Computed values

When B1 RbBr (using the r2SCAN-rVV10 relaxed structure) is calculated with CAM-B3LYP, the calculated bandgap is 8.28 eV. In the lab, RbBr (Fm-3m) shows a band gap of 7.2 eV.
When Nb4AlC3 MAX phase is calculated with vdW-DF3-opt2, the formation energy is -0.64 eV atom⁻¹.
When B2 TiNi is calculated with revPBE, the second-order elastic constant C33 is 172 GPa, the second-order elastic constant C44 is 47.6 GPa and the second-order elastic constant C66 is 47.6 GPa. When it is measured, the C44 is 40 GPa (B2).
When α-Li2O (geometry optimized with r2SCAN) is calculated with HISS, the calculated Eg^dir is 8.21 eV.
When orthorhombic Sb2Se3 (using the r2SCAN-rVV10 relaxed structure) is calculated with r2SCAN meta-GGA (remark: of the electrons alone, at long wavelengths), the refraction index is 3.88 and the optical birefringence is 1.11. In the lab, it shows a refractive index of 5.132 (at 633 nm, crystalline state, ellipsometry).
We ran optB88-vdW on fcc Au and found that its lattice constant a is 4.160 angstrom. When it is measured, a = 4.08 Å (fcc).
When uvarovite (Ca3Cr2Si3O12) is calculated with RPBE, the lattice constant a is 12.240 angstrom. In the lab, it shows a = 11.999 Å (garnet, 299 K, X-ray diffraction).
We ran DFT-LDA on tetragonal RbH2PO4 and found that its lattice constant a is 7.439 angstrom and its c is 7.048 angstrom. When RbH2PO4 (I-42d) is measured, a = 7.58, c = 7.28 Å (H2_2 (KH2PO4 type)).
When cubic BaZrO3 (geometry optimized with r2SCAN) is calculated with PBEsol with ACBN0's U's, the calculated bandgap is 4.96 eV. In experiments on it, the band gap is 5.3 eV (cubic perovskite).
When cubic Ni2TiIn (Fm-3m) is calculated with BLYP, the net magnetization is 0.00 μB per atom.
We ran BEEF-vdW on cubic GdRh2 (Fd-3m) and found that its formation energy is -0.72 eV atom⁻¹. In the lab, it shows a formation enthalpy of -196 kJ/mol (give or take 0.017, by direct synthesis calorimetry).
When tetragonal V5Ge3 (I4/mcm) is calculated with B3LYP, the mean atomic volume is 14.7 Å³/atom. In experiments on V5Ge3 (P63/mcm), the volume is 14.23 Å³/atom (diffraction).
We ran DFT (PBE) on chalcopyrite-type ZnSiP2 and found that its rigidity modulus μ of the isotropic aggregate is 53.9 GPa, its isotropic modulus of elasticity E is 133 GPa, its isotropic Poisson ratio ν is 0.237, its second-order elastic constant C11 is 135 GPa, its second-order elastic constant C12 is 56.3 GPa and its second-order elastic constant C13 is 61.1 GPa.
We ran vdW-DF-cx on TmPt3 (Pm-3m) and found that its mean atomic volume is 16.5 Å³/atom. Measurements on TmPt3 (Pm-3m) find a volume of 16.48 Å³/atom (diffraction).
When chalcopyrite CuFeS2 is calculated with RPBE (remark: in its own antiferromagnetic order), the net magnetization is 0.00 μB per atom.
When half-Heusler HoNiSb is calculated with DFT (PBE), the formation energy is -0.90 eV atom⁻¹.